First-principles data

formula, space group, system, functional, remark, result, measured
ordered Ga0.5Al0.5P0.5As0.5, R3m, -0.5% (11-20) biaxial strain, PBEsol, without LO-TO splitting, highest-frequency Γ mode without LO–TO splitting 424 cm-1, -
K4ZnBi2, C2221, -, HSE06@PBE, -, theoretical min. direct gap 0.939 eV, -
MgGeO2, P4mm, -, LDA, -, electron effective mass m* 0.58 m₀, -
ordered Hf0.25Zr0.5Ti0.25O2, P-42m, -, PBEsol, -, unit-cell edge length a 5.036 Å; unit-cell parameter c 5.051 Å; crystallographic density Dx 6.957 g cm⁻³; average nearest-neighbor distance ⟨dNN⟩ 1.992 Å, -
ordered Sc0.6Al0.4N, R-3m, +0.8% (0001) biaxial strain, PBE, -, volume per atom 10 Å³ per atom, -
Zn6SeS2Te3, P31m, -, PET-OMat-S (machine-learned potential), -, bulk elastic modulus 51 GPa, -
Ti2HfCN2, P3m1, +1.2% (0001) biaxial strain, PBEsol, -, (0001) out-of-plane strain -0.744 %, -
CuSe, P42/mmc, -, PBEsol, -, D(E) averaged from about 0.2 eV below to about 0.2 eV above EF 0.335 states/eV per atom; average Fermi velocity 7.710 10⁵ m/s, -
zinc-blende GaSb, F-43m, +1.6% biaxial strain in the (110) plane, LDA, -, crystallographic density Dx 5.593 g cm⁻³; average nearest-neighbor distance ⟨dNN⟩ 2.635 Å; minimum distance from Sb to its nearest neighbors 2.635 Å; longest Sb bond length in the first coordination shell 2.652 Å; (110) out-of-plane strain -0.832 %, "unstrained GaSb (zincblende, F-43m): density = 5.614 g/cm³"
1T-TaS2, P-3m1, -, LDA, -, volume per atom 18 Å³ per atom, TaS2 (Fmm2): volume = 35.06 Å³/atom (diffraction)
Pb3SnNb2O9, P-3m1, -, PBEsol, -, volume per atom 15 Å³ per atom, -
CSi3, P3m1, +1% axial strain along [0001] at fixed cross-section, PET-OMAD-S (machine-learned potential), without LO-TO splitting, highest-frequency Γ mode without LO–TO splitting 680 cm-1, -
tungsten diarsenide, C2/m, -, LDA, -, D(E) averaged from about 0.2 eV below to about 0.2 eV above EF 0.396 states/eV per atom, -
MgHgZnTe3, P3m1, -, SevenNet-l3i5 (machine-learned potential), -, volume per atom 27 Å³ per atom, -
HfTaAl2, P3m1, -, PBE, -, volume per atom 18 Å³ per atom, -
Hf2GeSiO8, I-4m2, -, PBE, -, formation energy -2.9 eV atom⁻¹, -
silver metaniobate, P4/mbm, -, HSE06@PBE, -, theoretical energy gap 2.8 eV, AgNbO3 (perovskite): band gap = 2.8 eV
ScVC2, R-3m, -2.4% (10-10) biaxial strain, PET-OMat-S (machine-learned potential), -, E_strain 18.03 meV per atom; direction-averaged in-plane stress σip (positive for tension) -11.60 GPa, -
KGeI2Br, P4/mmm, -, AM05, without LO-TO splitting, highest-frequency Γ mode without LO–TO splitting 74 cm-1, -
ordered Al0.25In0.75Sb0.5P0.5, Cmm2, external pressure of 3 GPa, PBEsol, -, unit-cell edge length a 8.429 Å; b-axis lattice constant 8.510 Å; unit-cell parameter c 6.012 Å; crystallographic density Dx 5.212 g cm⁻³; average nearest-neighbor distance ⟨dNN⟩ 2.501 Å, -
ordered Hg0.5Zn0.5S0.5Te0.5, R3m, external pressure of 4 GPa, Stillinger-Weber (force field), -, lowest optical phonon frequency at Γ (imaginary shown as negative) 60.15 cm-1, -
CsPbBrCl2 perovskite, P4/mmm, -, LDA, -, volume per atom 35 Å³ per atom, -
TiTaMoSi6, P2, -, r²SCAN, -, D(E) averaged from about 0.2 eV below to about 0.2 eV above EF 0.300 states/eV per atom, -
Sn4GeS3Te2, R3m, -1% biaxial strain in the (0001) plane, PBE, -, E_strain 1.196 meV per atom; direction-averaged in-plane stress σip (positive for tension) -0.653 GPa, -
AgCuAl2S4, I-4, -, PBE, -, direction-averaged hole mass mh (harmonic mean) 0.865 m₀; VRH shear modulus G 27.26 GPa; VRH-averaged elastic modulus E 72.59 GPa; elastic stiffness coefficient c11 94.92 GPa; elastic stiffness coefficient c12 58.65 GPa, -
FeCoB2, Pmn21, -1% (010) biaxial strain, SevenNet-0 (machine-learned potential), -, volume per atom 8 Å³ per atom, -
ordered Mo0.5W0.5Se2, -, two-dimensional (2D) nanosheet, optB86b-vdW, -, VBM depth below vacuum 5.4 eV, -
Cr2Cl5, C2/c, -, PBE, without LO-TO splitting, highest-frequency Γ mode without LO–TO splitting 305 cm-1, -
BeZn3S4, P3m1, -, PBEsol, -, elastic-constant Debye temperature TD 396.8 K, -
ordered In0.6Ga0.4As, I-4m2, -1.5% (100) biaxial strain, LAK, -, volume per atom 27 Å³ per atom, -
AlWN2, P-3m1, -, vdW-DF-C09, -, D(E) averaged from about 0.2 eV below to about 0.2 eV above EF 0.237 states/eV per atom; average Fermi velocity 7.224 10⁵ m/s, -
Ir4Ni4Ge3Si5, Pm, -, PBEsol, -, unit-cell edge length a 5.938 Å; b-axis lattice constant 3.443 Å; unit-cell parameter c 10.62 Å; crystallographic density Dx 10.42 g cm⁻³; average nearest-neighbor distance ⟨dNN⟩ 2.354 Å; angle between the a and c axes of the conventional cell 90.05 °, -